Q: What does PBEsol give for a neutral Mg vacancy in rutile MgF2 (P42/mnm) (under -2.4% of biaxial strain in the (001) plane, 24-atom cell)?
A: The average outward movement of the atoms coordinating the defect site is 0.139 Å and the maximum host-atom displacement is 0.188 Å.

Task: estimate the HSE06+D3(BJ) result for Ga3AlP2As2 (R3m).
Answer: calculated electronic band gap 2.05 eV

Q: What does PBE give for neutral Se on the S site in a sheet of S1 Se1 W1 (36-atom cell)?
A: The height difference Δz between the highest and lowest atoms is 3.451 Å, the average outward movement of the atoms coordinating the defect site is 0.008 Å and the maximum host-atom displacement is 0.049 Å.

Q: What does AM05 give for ordered NiGe0.25Si0.75 (Amm2, orthorhombic)?
A: The calculated electronic band gap is 0.00 eV.

Task: estimate the PBE+D3(BJ) result for C2 Ge3 O4 Si1 (C2, monoclinic).
Answer: crystal density 4.700 g cm⁻³, avg. NN distance rNN 1.785 Å, lattice parameter a 4.365 Å, b-axis lattice constant 12.39 Å, lattice parameter c 4.365 Å and lattice parameter β (conventional cell) 90.14 deg

Task: estimate the PBE result for chalcopyrite CdSnAs2(110) surface (4.3 Å film).
Answer: valence band maximum below the vacuum level 5.34 eV

Task: estimate the SevenNet-l3i5 (machine-learned potential) result for a substitutional vanadium impurity at the Nb site in N3 Nb1 Ti2 (I4/mmm, tetragonal) (1 in 5).
Answer: energy of substitution -0.33 eV

Task: estimate the PBE result for the (100) surface of CdZn4Te5 (I-4m2) (4.4 Å film).
Answer: conduction band minimum below the vacuum level 3.23 eV

Task: estimate the PBEsol result for Al1 O4 Ta1(001) surface (C2/m, monoclinic) (18.4 Å film).
Answer: avg. NN distance rNN 1.865 Å, film thickness (nucleus to nucleus) 16.90 Å and minimum distance between any two atoms 1.794 Å

Task: estimate the HSE06@PBE result for ordered Ge0.25Si0.75O2 (Pmmm, orthorhombic).
Answer: calculated largest Eg near the Fermi energy 5.585 eV and calculated occupied-unoccupied gap 5.585 eV

Q: What does PBE give for a neutral Nb self-interstitial in Nb1 O8 Ta1 Y2 (C2, monoclinic) (24-atom cell)?
A: The net μ_spin per cell is 1 Bohr magnetons and the largest atomic spin magnetic moment is 0.509 Bohr magnetons.

Task: estimate the vdW-DF-cx result for a 2D sheet of Mo1 O5 V1 (P4/n, tetragonal) (2 layers).
Answer: electron work function 5.61 eV

Q: What does PET-OMat-S (machine-learned potential) give for a substitutional As impurity at the Si site (3-fold site) in Ru1 Si1 W1 (P31m, trigonal) (1 in 9)?
A: The energy of substitution is 1.17 eV.

Q: What does r²SCAN give for a sheet of Y2Se3 (R-3m) (2 layers)?
A: The valence band maximum below the vacuum level is 6.90 eV.

Experiment gives Ge1 Hf1 Te4 (Cmc21) a volume of 29.03 Å³/atom (290 K, diffraction).
Q: What does PBE give for Ge1 Hf1 Te4 (Cmc21, orthorhombic)?
A: The average volume per atom is 31.5 Å3/atom.

Task: estimate the PBEsol result for ZrPdNi2Si4 (Pm).
Answer: ΔHf -0.55 eV per atom

Q: What does PBEsol give for a neutral S vacancy defect in Pb3 S2 Se1 (Immm, orthorhombic) (30-atom cell, from the pure elements) (remark: doubtful)?
A: The ΔEf is 1.85 eV.

Q: What does PBE give for As1 In3 P2(100) surface (I-4m2, tetragonal) (8.5 Å film)?
A: The E_surf is 0.52 J/m².

Q: What does LDA give for Cd3 S2 Se1(110) surface (Cmc21, orthorhombic) (6.3 Å film)?
A: The conduction band minimum below the vacuum level is 4.31 eV.

Task: estimate the PBEsol result for eta-AuSn4(001) surface (Ccce, orthorhombic) (13.3 Å film).
Answer: near-Fermi-level density of states (DOS, window half-width ≈ 0.2 eV) 0.568 states/eV per atom

Q: What does MACE-MPA-0+D3(BJ) (machine-learned potential) give for Sb4S3Te3 (P21/m)?
A: The average volume per atom is 28.8 Å3/atom.

Q: What does PBE give for a substitutional Sb impurity at the Se site in pyrite-type PdSe2 (12.5% Sb)?
A: The near-Fermi-level density of states (DOS, window half-width ≈ 0.4 eV) is 0.544 states/eV per atom.

Q: What does PET-OMAD-S (machine-learned potential) give for N4 Si2 Sn1(010) surface (P21/m, monoclinic) (4.6 Å film)?
A: The E_surf is 2.18 J/m².

Task: estimate the LDA result for a substitutional B impurity at the Si site (site 2 of 2) in ordered Sn0.125Si0.375Ge0.5 (Pmm2, orthorhombic) (1 in 12).
Answer: calculated largest Eg near the Fermi energy 0.232 eV and calculated occupied-unoccupied gap 0.000 eV

Q: What does r²SCAN give for a sheet of rhombohedral Bi2Se3 (R-3m) (2 layers)?
A: The valence band maximum below the vacuum level is 5.76 eV.

Q: What does PBEsol give for InGaPSb (Cm)?
A: The ΔHf is -0.11 eV per atom.

Q: What does PW91 give for a (0001) thin film of Si2 Ta1 (about 9 Å thick)?
A: The near-Fermi-level density of states (DOS, window half-width ≈ 0.2 eV) is 0.770 states/eV per atom.

Task: estimate the r²SCAN result for Ti2Ni2PtSi (P21/m).
Answer: average volume per atom 13.8 Å3/atom

Q: What does MS2 give for K4 Nb3 S12 Ta1 (R3m, rhombohedral)?
A: The ΔHf is -1.00 eV per atom.

Q: What does TPSS give for Ta2MoCo9 (R3m)?
A: The near-Fermi-level density of states (DOS, window half-width ≈ 0.4 eV) is 0.905 states/eV per atom.

Task: estimate the PBEsol result for a neutral Cl vacancy defect in Ag1 Cl6 Cs2 Sc1 (Fm-3m, cubic) (30-atom cell, from the pure elements).
Answer: ΔEf 3.65 eV

Q: What does PBE give for Pb3 Se2 Te1(110) surface (I4/mmm, tetragonal) (9.3 Å film)?
A: The valence band maximum below the vacuum level is 4.31 eV.